Calculations on CaCdCl4 (calcium cadmium chloride) [C2/m] with LDA (VWN) yield an effective mass of electrons of 0.45 m₀.

With PW91, we obtain for intermetallic NiCu4 [C2/m] a N(E) within ~0.2 eV of E_F of 0.432 states/eV per atom.

Calculations on zinc blende InP(110) (d_slab = 4.2 Å) with DFT (PBEsol) yield a VBM depth below vacuum of 5.39 eV. Measurements on it find an ionisation energy of 5.69 eV ((110) face, photoelectric threshold).

Calculations on W substituting for Ti in TiTaC2 [Pmmn] (1 in 8) with PET-OMat-S (machine-learned potential) yield an energy of substitution of 2.01 eV.

With SevenNet-l3i5 (machine-learned potential), we obtain for P substituting for C (PC) (site 2 of 3) in C3 Ge2 Sn1 [Cc] (1 out of 18) an energy of substitution of -0.39 eV.

Calculations on a (11-20) slab of LiGaSe2 (lithium gallium selenide) [R3m] (d_slab = 8.1 Å) with optB88-vdW yield a VBM depth below vacuum of 5.81 eV.

With HSE06 hybrid DFT, we obtain for YScInN3 (yttrium scandium indium nitride) [P3m1] a computed maximum gap around the Fermi energy of 2.228 eV and a computed E_gap (HOMO-LUMO) of 2.228 eV.

Calculations on intermetallic Nb2CoCuSn2(11-20) [P3m1] (d_slab = 8.7 Å) with DFT (PBEsol) yield a N(E) within ~0.2 eV of E_F of 0.790 states/eV per atom.